Calculated properties

crystal & space group & system & measured & method & remark & result \\
\hline
orthorhombic SnZnZrCd & No. 47 & - & - & DFT (PBEsol) & - & Poisson's ratio from the Hill-averaged bulk and shear moduli 0.276; polycrystalline longitudinal elastic wave velocity v_l 4.468 km/s; transverse acoustic velocity v_T in polycrystalline form 2.484 km/s; elastic-constant Debye temperature T_D 307.0 K \\
cubic Ba3GeO5 & No. 215 & - & - & BLYP & - & Poisson's ratio from the Hill-averaged bulk and shear moduli 0.351; polycrystalline longitudinal elastic wave velocity v_l 4.288 km/s; transverse acoustic velocity v_T in polycrystalline form 2.054 km/s; elastic-constant Debye temperature T_D 251.7 K \\
Y2AgGa & Amm2 & - & - & DFT (PBEsol) & - & Poisson's ratio from the Hill-averaged bulk and shear moduli 0.346; polycrystalline longitudinal elastic wave velocity v_l 3.982 km/s; transverse acoustic velocity v_T in polycrystalline form 1.933 km/s; elastic-constant Debye temperature T_D 226.4 K \\
alpha-AlF3 & No. 167 & - & - & r2SCAN meta-GGA & doubtful: two programs disagree under PBEsol & Poisson's ratio from the Hill-averaged bulk and shear moduli -0.005 \\
orthorhombic InZnLa2 & No. 25 & - & - & DFT (PBEsol) & - & Poisson's ratio from the Hill-averaged bulk and shear moduli 0.273; polycrystalline longitudinal elastic wave velocity v_l 3.057 km/s; transverse acoustic velocity v_T in polycrystalline form 1.710 km/s; elastic-constant Debye temperature T_D 189.9 K \\
monoclinic NiCo3Pd2Pt2 & No. 12 & - & - & DFT (PBEsol) & - & Poisson's ratio from the Hill-averaged bulk and shear moduli 0.300; polycrystalline longitudinal elastic wave velocity v_l 5.248 km/s; transverse acoustic velocity v_T in polycrystalline form 2.806 km/s; elastic-constant Debye temperature T_D 398.9 K \\
CsCl-type CuSc & - & - & - & PET-OMAD-S (machine-learned potential) & - & Poisson's ratio from the Hill-averaged bulk and shear moduli 0.304; polycrystalline longitudinal elastic wave velocity v_l 5.152 km/s; transverse acoustic velocity v_T in polycrystalline form 2.734 km/s; elastic-constant Debye temperature T_D 357.1 K \\
cubic perovskite NbCaO3 & No. 221 & - & - & DFT (PBEsol) & - & Poisson's ratio from the Hill-averaged bulk and shear moduli 0.347; polycrystalline longitudinal elastic wave velocity v_l 7.672 km/s; transverse acoustic velocity v_T in polycrystalline form 3.717 km/s; elastic-constant Debye temperature T_D 534.1 K \\
cubic BiZnSrNa & No. 216 & - & - & vdW-DF2 & - & Poisson's ratio from the Hill-averaged bulk and shear moduli 0.271; polycrystalline longitudinal elastic wave velocity v_l 2.812 km/s; transverse acoustic velocity v_T in polycrystalline form 1.575 km/s; elastic-constant Debye temperature T_D 163.4 K \\
cubic Ru2HfSi & No. 225 & - & - & r2SCAN meta-GGA & - & Poisson's ratio from the Hill-averaged bulk and shear moduli 0.287; polycrystalline longitudinal elastic wave velocity v_l 5.949 km/s; transverse acoustic velocity v_T in polycrystalline form 3.249 km/s; elastic-constant Debye temperature T_D 442.6 K \\
orthorhombic AgNaSe & No. 67 & - & - & DFT (PBEsol) & doubtful & Poisson's ratio from the Hill-averaged bulk and shear moduli 0.390; polycrystalline longitudinal elastic wave velocity v_l 2.744 km/s; transverse acoustic velocity v_T in polycrystalline form 1.165 km/s; elastic-constant Debye temperature T_D 131.5 K \\
Tl4SbBi3 & P-43m & - & - & HSE12s & - & Poisson's ratio from the Hill-averaged bulk and shear moduli 0.308; polycrystalline longitudinal elastic wave velocity v_l 2.511 km/s; transverse acoustic velocity v_T in polycrystalline form 1.322 km/s; elastic-constant Debye temperature T_D 128.9 K \\
hexagonal Zn3V & No. 194 & - & - & DFT (PBEsol) & - & Poisson's ratio from the Hill-averaged bulk and shear moduli 0.297; polycrystalline longitudinal elastic wave velocity v_l 5.195 km/s; transverse acoustic velocity v_T in polycrystalline form 2.790 km/s; elastic-constant Debye temperature T_D 390.5 K \\
A15 GaMo3 & No. 223 & - & - & PET-OMAD-S (machine-learned potential) & - & Poisson's ratio from the Hill-averaged bulk and shear moduli 0.275; polycrystalline longitudinal elastic wave velocity v_l 6.267 km/s; transverse acoustic velocity v_T in polycrystalline form 3.492 km/s; elastic-constant Debye temperature T_D 471.5 K \\
TaTiCN & Imm2 & - & - & DFT (PBEsol) & - & Poisson's ratio from the Hill-averaged bulk and shear moduli 0.259; polycrystalline longitudinal elastic wave velocity v_l 7.072 km/s; transverse acoustic velocity v_T in polycrystalline form 4.033 km/s; elastic-constant Debye temperature T_D 609.7 K \\
tetragonal BaNa2S2 & No. 139 & - & - & DFT (PBEsol) & doubtful: two programs disagree under PBEsol & Poisson's ratio from the Hill-averaged bulk and shear moduli 0.326 \\
cubic Sc3GeO & No. 221 & - & - & vdW-DF3-opt2 & - & Poisson's ratio from the Hill-averaged bulk and shear moduli 0.344; polycrystalline longitudinal elastic wave velocity v_l 5.996 km/s; transverse acoustic velocity v_T in polycrystalline form 2.925 km/s; elastic-constant Debye temperature T_D 388.5 K \\
cubic GaW3 & No. 223 & - & - & DFT (PBEsol) & - & Poisson's ratio from the Hill-averaged bulk and shear moduli 0.279; polycrystalline longitudinal elastic wave velocity v_l 5.258 km/s; transverse acoustic velocity v_T in polycrystalline form 2.909 km/s; elastic-constant Debye temperature T_D 389.8 K \\
pyrite-type RuTe2 & - & at 3 GPa & - & DFT-LDA & - & Poisson's ratio from the Hill-averaged bulk and shear moduli 0.264; polycrystalline longitudinal elastic wave velocity v_l 5.336 km/s; transverse acoustic velocity v_T in polycrystalline form 3.022 km/s; elastic-constant Debye temperature T_D 363.3 K \\
beta-SnTe & - & - & Poisson's ratio = 0.267 (isotropic average of measured elastic constants), longitudinal speed of sound = 3005 m/s, transverse speed of sound = 1750 m/s (ultrasonic pulse echo), Debye temperature = 130 K (approximate) & PET-OMAD-S (machine-learned potential) & - & Poisson's ratio from the Hill-averaged bulk and shear moduli 0.286; polycrystalline longitudinal elastic wave velocity v_l 3.312 km/s; transverse acoustic velocity v_T in polycrystalline form 1.812 km/s; elastic-constant Debye temperature T_D 191.5 K \\
orthorhombic CoMo3 & No. 65 & - & - & DFT (PBEsol) & - & Poisson's ratio from the Hill-averaged bulk and shear moduli 0.339; polycrystalline longitudinal elastic wave velocity v_l 6.316 km/s; transverse acoustic velocity v_T in polycrystalline form 3.119 km/s; elastic-constant Debye temperature T_D 432.7 K \\
cubic Rh3RuSr8 & No. 221 & - & - & DFT (PBEsol) & - & Poisson's ratio from the Hill-averaged bulk and shear moduli 0.332; polycrystalline longitudinal elastic wave velocity v_l 3.260 km/s; transverse acoustic velocity v_T in polycrystalline form 1.635 km/s; elastic-constant Debye temperature T_D 174.1 K \\
villiaumite (NaF) & - & - & Poisson's ratio = 0.24 (cubic, 293 K, polycrystal average from single-crystal data), longitudinal speed of sound = 5.66 km/s (cubic, single crystal, 298 K), transverse speed of sound = 3.34 km/s (rock salt, polycrystal), Debye temperature = 491.5 K (from elastic constants, ultrasonic elastic constants at low temperature) & DFT-LDA & - & Poisson's ratio from the Hill-averaged bulk and shear moduli 0.250; polycrystalline longitudinal elastic wave velocity v_l 6.105 km/s; transverse acoustic velocity v_T in polycrystalline form 3.526 km/s; elastic-constant Debye temperature T_D 517.5 K \\
Mg5TaO6 & C2/m & - & - & DFT (PBEsol) & - & Poisson's ratio from the Hill-averaged bulk and shear moduli 0.373; polycrystalline longitudinal elastic wave velocity v_l 5.863 km/s; transverse acoustic velocity v_T in polycrystalline form 2.639 km/s; elastic-constant Debye temperature T_D 413.7 K \\